Simulation summary

Crystal & Symmetry & Case & Theory & Remark & Result & experimental value \\
\hline
ZnSnO2 & Pmm2 & 2 GPa & PBE0@PBE & - & calculated lowest direct bandgap 2.741 eV & - \\
Ti2WMoAl12 & I4/mmm & 6 GPa & LAK & - & density of states within about 0.4 eV of the Fermi energy 0.220 states/eV per atom & - \\
V6AlAs & Pm-3 & - & SevenNet-l3i5 (machine-learned potential) & - & heat of formation -0.30 eV per atom & - \\
RuNi2Si6 & P-3m1 & - & rSCAN & doubtful: it includes the strain energy of another functional's geometry & heat of formation -0.33 eV per atom & - \\
HfCl3 & R-3 & - & rev-vdW-DF2 & - & mass density 5.081 g/cm3; average nearest-neighbor distance ⟨dNN⟩ 2.509 angstrom; lattice parameter a 5.994 angstrom; c 17.95 angstrom; d_min(Hf–any atom) 2.509 angstrom & - \\
Th2Cu & I4/mcm & - & PET-OMat-S (machine-learned potential) & - & heat of formation -0.08 eV per atom & - \\
MgCdO2 & P4/nmm & - & rev-vdW-DF2 & - & mass density 6.016 g/cm3; average nearest-neighbor distance ⟨dNN⟩ 2.126 angstrom; lattice parameter a 3.214 angstrom; c 9.017 angstrom; average distance from the Mg site to its 4 nearest neighbors 2.184 angstrom & - \\
Cd2AsH & P4/mmm & - & PBEsol & - & mass density 7.002 g/cm3; average nearest-neighbor distance ⟨dNN⟩ 2.355 angstrom; lattice parameter a 4.362 angstrom; c 3.749 angstrom; average distance from the Cd site to its 2 nearest neighbors 2.181 angstrom & - \\
rock-salt GeC & Fm-3m & - & PET-MAD-S 1.6 (machine-learned potential) & - & energy difference ΔE with respect to the R3m phase 914.1 meV per atom & - \\
YAlN2 & P3m1 & - & mBJ & - & calculated E_gap 2.91 eV & - \\
hcp Ru & P63/mmc & - & PBE & - & volume 13.7 Å³ per atom & volume 13.57 Å³/atom (diffraction) \\
HfPb5C3Ge3 & P3m1 & - & LDA & doubtful: it includes the strain energy of another functional's geometry & heat of formation 1.00 eV per atom & - \\
HfMo2TiO8 & Pm & 8 GPa & PBEsol & - & density of states within about 0.4 eV of the Fermi energy 0.366 states/eV per atom & - \\
In & I-43d & -2% biaxial strain in the (001) plane & r2SCAN & - & mass density 7.269 g/cm3; average nearest-neighbor distance ⟨dNN⟩ 3.153 angstrom; shortest In–X distance (X in the first shell) 3.153 angstrom; distance from indium to the furthest atom in its first coordination sphere 3.229 angstrom; (001) out-of-plane strain 2.952 % & unstrained In (face-centred tetragonal, I4/mmm): density 7.3 g/cm³ (293.2 K) \\
AgIn3O2 & R-3m & - & MACE-MPA-0 (machine-learned potential) & - & lowest zone-centre optic mode frequency (negative when imaginary) -69.12 cm-1 & - \\
LaSbO3 & P21/m & - & PBE & - & heat of formation -2.40 eV per atom & - \\
V3S4Se2 & P-3m1 & - & LDA (VWN) & - & largest single-site spin moment (m_max) 0.000 μB & - \\
CaPd2As2 & I4/mmm & (001) biaxial strain, ε = -1.5% & PBEsol & - & volume 18.3 Å³ per atom & - \\
CuInAsCl & R3m & - & r2SCAN+rVV10 & - & density of states within about 0.2 eV of the Fermi energy 0.338 states/eV per atom & - \\
alpha-FePO4 & P3_121 & - & PBE & not the ground state & volume 15.0 Å³ per atom & volume 13.94 Å³/atom (diffraction) \\
Zn5Se4Te & Imm2 & - & optB88-vdW & - & calculated E_gap 0.70 eV & - \\
Pt3Se4Te2 & P-3m1 & - & PBE & doubtful: it includes the strain energy of another functional's geometry & heat of formation -0.33 eV per atom & - \\
AuTlSe2 & I-4m2 & (001) biaxial strain, ε = +0.5% & r2SCAN & - & (001) out-of-plane strain -0.639 % & - \\
Sn2Ge5Si & I-42m & (001) biaxial strain, ε = -2% & PET-OMAD-S (machine-learned potential) & - & volume 24.6 Å³ per atom & - \\
TaSbO5 & I4mm & - & PBE & doubtful & directional harmonic mean hole mass ⟨1/mh*⟩⁻¹ 1.503 m_0 & - \\
LaSb5O12 & R-3m & (0001) biaxial strain, ε = +1.5% & PBEsol & - & lattice parameter a 7.419 angstrom; c 16.30 angstrom; mass density 6.024 g/cm3; average nearest-neighbor distance ⟨dNN⟩ 2.032 angstrom; shortest O–X distance (X in the first shell) 1.985 angstrom; distance from oxygen to the furthest atom in its first coordination sphere 2.007 angstrom & unstrained LaSb5O12 (R-3m): a = 7.271, c = 16.467 Å (single crystal, 295 K, single-crystal XRD) \\
Al4As3P & P-43m & - & PBE+D2 & - & me* 0.30 m_0 & - \\
PtS2 & P-3m1 & (0001) biaxial strain, ε = +2% & LDA & - & lowest zone-centre optic mode frequency (negative when imaginary) 287.2 cm-1 & - \\
Ba2YGaS5 & Cmc21 & -1.5% biaxial strain in the (010) plane, other dimensions held & PBE & - & calculated lowest direct bandgap 1.740 eV & - \\
ScAl3O6 & R3 & - & vdW-DF & - & volume 9.7 Å³ per atom & - \\
CaSrHf2O6 & P4/mmm & 3 GPa & BLYP & doubtful & directional harmonic mean hole mass ⟨1/mh*⟩⁻¹ 1.257 m_0 & - \\
Ni3Si & Pm-3m & - & revTPSS & doubtful & density of states within about 0.2 eV of the Fermi energy 0.462 states/eV per atom & - \\